DFT results

[PET-OMat-S (machine-learned potential)] CoIrPt4Ni2Si8 (Cm): volume = 14 Å³/atom
[PBE] orthorhombic platinum palladium silicide (PtPdSi2) (No. 31), (100) slab, 3.5 Å film: work function = 4.8 eV
[PBE] rhombohedral tungsten titanium carbide (WTi3C4) (No. 166), B_C (next to 6 Ti), 6.25% B: lattice constant a = 3.071 Å, lattice constant c = 30.25 Å, mean distance from the doped site to its 6 nearest neighbours = 2.201 Å, change in volume per atom = 0.657 %
[PW91] monoclinic O4 Pd1 Se1 (No. 15), Ag_Pd, 25% Ag: net spin moment of the cell = 1 μB, largest spin moment on one atom = 0.307 μB
[LDA] monoclinic C1 Ge8 Pb3 (No. 6): density of states within about 0.4 eV of the Fermi level = 0.296 states/eV per atom
[PBEsol] cubic Ni2AgSn intermetallic (No. 225), (110) slab, 8.6 Å film: surface energy = 1.3 J/m2
[r²SCAN] Ga2Al2SbAs3 (P3m1) (remark: doubtful: it includes the strain energy of another functional's geometry): energy of mixing from GaAlSb2 and GaAlAs2 in the P3m1 structure = 19.60 meV/atom
[PET-MAD-S 1.6 (machine-learned potential)] (111)-oriented fcc Au surface, 16.5 Å film: surface energy = 0.8 J/m2 [lab value: Au (fcc, Fm-3m): mean surface energy = 1.4 J/m² (solid surface tension)]
[PBEsol] InBr3, sheet: electron affinity = 4.2 eV
[MACE-MPA-0 (machine-learned potential)] tetragonal hafnium zirconium titanium oxide (Hf2ZrTiO8) (No. 82), neutral Zr_Hf (4-fold site), 24-atom cell, from the pure elements: formation energy = 0.6 eV
[PBEsol] orthorhombic CoFe intermetallic (No. 65), (010) slab, 12.0 Å film: density of states within about 0.2 eV of the Fermi level = 0.946 states/eV per atom, spin polarisation near the Fermi level = -63.30 %, largest spin moment on one atom = 2.789 μB
[PBEsol] tetragonal potassium palladium chloride (K2PdCl4) (No. 123): lattice constant a = 6.985 Å, lattice constant c = 4.093 Å [lab value: a = 7.054, c = 4.108 Å (tetragonal)]
[revPBE] (110)-oriented zinc-blende CdTe surface, 11.6 Å film (remark: doubtful: it includes the strain energy of another functional's geometry): surface energy = 0.1 J/m2
[PBE+D3] S-MgCuAl2: formation energy = -0.2 eV/atom [lab value: formation enthalpy = -63.22 kJ/mol]
[PBE+D3(BJ)] monoclinic tungsten rhenium sulfide (WReS4) (No. 8): mean spacing of the layers = 6.030 Å
[SevenNet-0 (machine-learned potential)] tetragonal CoNiAl2 intermetallic (No. 123), (110) slab, 8.2 Å film: surface energy = 1.5 J/m2
[r²SCAN] tetragonal TiWAl6 intermetallic (No. 123): lattice constant a = 3.798 Å, lattice constant c = 8.394 Å
[PBEsol] hexagonal Co3Ga intermetallic (No. 194), (0001) slab, 8.1 Å film: mean distance to the nearest neighbour = 2.435 Å, distance between the film's outermost nuclei = 6.487 Å, shortest distance between two atoms = 2.414 Å
[vdW-DF2] Br1 C2 I1 Y2, P_Br in a sheet, 1 in 4: substitution energy = 3.0 eV
[PBEsol] monoclinic As4 In5 P1 (No. 8), neutral V_In (site 2 of 5), 30-atom cell (remark: doubtful: the moment doesn't fit the electron count, so bands are partly filled on this k-mesh): net spin moment of the cell = 0.825 μB, largest spin moment on one atom = 0.068 μB
[PET-OMat-S (machine-learned potential)] rhombohedral silver indium telluride (AgInTe2) (No. 160), (11-20) slab, 9.3 Å film: surface energy = 0.2 J/m2
[PBEsol] hexagonal strontium calcium oxide (SrCaO2) (No. 187), (11-20) slab, 5.1 Å film: electron affinity = 1.6 eV
[rSCAN] monoclinic Al4 As3 P1 (No. 8): theoretical smallest direct gap = 2.157 eV
[rev-vdW-DF2] orthorhombic As1 Br1 Sn2 (No. 31), sheet, 1 layer: mean distance to the nearest neighbour = 2.773 Å, height between the outermost atoms = 9.253 Å, lattice constant a = 4.170 Å, lattice constant b = 4.899 Å